{"formula": "mercurous iodide", "sg": "Cmme", "xc": "rVV10", "atomic volume [Å^3/atom]": 37.6, "expt.": "HgI (I4/mmm): volume 35.39 Å³/atom (diffraction)"}